First-principles data

[PBEsol] Ca2Tl3Al (Cm): energy of formation = -0.30 eV/atom
[PET-OMat-S (machine-learned potential)] hexagonal Mn₃Ge (P6₃/mmc): volume = 11.8 Å³/atom
[BEEF-vdW] K₂CaZrS₄ (P2/m) (remark: without LO-TO splitting): top optical phonon = 298 cm-1
[MACE-MPA-0 (machine-learned potential)] Sc₂SeO (R3̄m): energy of formation = -2.21 eV/atom
[optB88-vdW] La₄Ag₃Zn (P4/mmm), at 8 GPa: density of states within about 0.2 eV of the Fermi level = 1.035 states/eV per atom
[r2SCAN+SOC] Lu2C3N6 (R-3c): volume = 15.2 Å³/atom; vs lab value: volume 15.13 Å³/atom (293 K, diffraction)
[r2SCAN+rVV10] YRuSi (P4/nmm): energy of formation = -0.90 eV/atom
[PBEsol] Y₂PtCu (P4/mmm): energy of formation = -0.71 eV/atom
[RPA@r2SCAN] YTiB₄ (Pmmm), (1,1) superlattice: energy of formation = -0.77 eV/atom
[PET-OMat-S (machine-learned potential)] ScCu₂In₃ (P6/mmm): energy of formation = 0.03 eV/atom
[HSE06] double perovskite Sr₂AlTaO₆, -1.2% uniaxial strain parallel to [001] (remark: without LO-TO splitting): top optical phonon = 887 cm-1
[DD-RSH-CAM] fluorite ThO₂, at 3 GPa: calculated smallest direct gap = 7.484 eV; vs lab value: ThO2 (fluorite (cubic), Fm-3m) at ambient pressure: band gap 5.4 eV (single crystal, spectroscopic ellipsometry)